crystal & space group & case & theory & remark & result & measured \\
\hline
GdPt & Pnma & - & DFT (LDA) & - & a-axis length 6.958 Å; cell length b 4.435 Å; lattice parameter c 5.504 Å & a = 7.164, b = 4.458, c = 5.574 Å (diffraction, on the paper's own axes) \\
Rh2O3 & R-3c & - & r²SCAN+rVV10 & - & binding energy per atom relative to free atoms 4.97 eV atom⁻¹ & - \\
TiNiSb & F-43m & - & RPBE & - & spin moment per Ti atom 0.00 Bohr magnetons & - \\
inverse spinel cobalt gallate & Imma & - & r²SCAN+D3 & - & volume 10.1 Å³/atom & - \\
skutterudite PrRu4P12 & - & - & DFT-PBEsol & - & C$_{33}$ 318 GPa; C$_{44}$ 106 GPa; C$_{66}$ 106 GPa & - \\
cubic spinel cadmium indium oxide & - & - & vdW-DF3-opt2 & - & ΔH$_f$ -1.60 eV atom⁻¹ & - \\
CsCl-type thallium monobromide & Pm-3m & - & revPBE & - & shear modulus (isotropic average) 4.69 GPa; E$_{iso}$ 12.7 GPa; Poisson's ratio (polycrystalline average) 0.353; C$_{11}$ 30.1 GPa; C$_{12}$ 6.6 GPa; C$_{13}$ 6.6 GPa & shear modulus 8.8 GPa, Young's modulus 24 GPa, Poisson's ratio 0.323 (CsCl type, single crystal, 298 K, Hill average of single-crystal constants, ultrasonic pulse), C11 37.6 GPa (cubic, single crystal, 298 K), C12 14.8 GPa (single crystal, 293 K, ultrasonic) \\
argutite (germanium(IV) oxide) & - & - & BEEF-vdW & - & C$_{33}$ 494 GPa; C$_{44}$ 130 GPa; C$_{66}$ 222 GPa & C33 599.4 GPa (rutile structure, 298 K), C44 161.5 GPa (single crystal, ultrasonics), C66 258.4 GPa (rutile structure, 298 K) \\
NaBrO3 & P213 & - & r²SCAN+rVV10 & - & a-axis length 6.609 Å & a = 6.707 Å (single crystal, 298.2 K, X-ray diffraction) \\
NiSO$_4$·H$_2$O & C2/c & - & r²SCAN+rVV10 & in its own antiferromagnetic order & total magnetic moment per atom 0.00 μ_B/atom & - \\
BrFeO$_5$Te$_2$ & P2$_1$/c & - & revTPSS & - & volume 16.8 Å³/atom & volume 16.67 Å³/atom (291 K, diffraction) \\
orthoferrite samarium ferrite & Pnma & on the r2SCAN+U structure & DFT-HSE06 & 4f levels left out & calculated minimum vertical gap between the valence and conduction bands 3.63 eV & optical gap 2.06 eV \\
TaFe2 & P63/mmc & - & r²SCAN+rVV10 & - & a-axis length 4.846 Å; lattice parameter c 7.880 Å & a = 4.852, c = 7.896 Å (MgZn2 type (C14)) \\
As$_2$Na$_2$OTi$_2$ & I4/mmm & - & DFT (LDA) & - & volume 16.9 Å³/atom & - \\
alpha-CdSO4 & Pmn21 & - & HSE06+D3 & - & calculated band gap E$_g$ 5.39 eV & - \\
O'3-sodium nickel dioxide & - & - & PBE+D3 & - & calculated band gap E$_g$ 0.06 eV & - \\
ε-Cu$_3$Sn & Cmcm & - & vdW-DF-cx & - & ΔH$_f$ -0.01 eV atom⁻¹ & Cu3Sn (phase not stated): formation enthalpy -30.1 kJ/mol \\
anatase titanium(IV) oxide & I4$_1$/amd & - & AM05 & - & a-axis length 3.769 Å; lattice parameter c 9.586 Å & a = 3.782, c = 9.502 Å (anatase, single crystal, diffraction) \\
chalcopyrite manganese germanium diarsenide & - & - & B3LYP & - & a-axis length 5.933 Å; lattice parameter c 11.341 Å & - \\
europium hexaboride & Pm-3m & - & rVV10 & - & volume 10.2 Å³/atom & volume 10.51 Å³/atom (diffraction) \\
C15 Co$_2$Zr & - & - & vdW-DF3-opt2 & - & a-axis length 6.844 Å & a = 6.96 Å (polycrystal, X-ray diffraction at room temperature) \\
bismuth selenide iodide & Pnma & - & LAK & - & ΔH$_f$ -0.41 eV atom⁻¹ & formation enthalpy -102.4 kJ/mol (powder, 298 K, EMF with an ionic-liquid electrolyte) \\
YAu2 & I4/mmm & - & SCAN & - & ΔH$_f$ -1.06 eV atom⁻¹ & formation enthalpy -253.8 kJ/mol, or -0.8768 eV/atom (high-temperature direct synthesis calorimetry) \\
lithium triniobate & P2$_1$/c & - & B3LYP & of the electrons alone, at long wavelengths & index of refraction (n) 2.18; birefringence δ 0.107 & - \\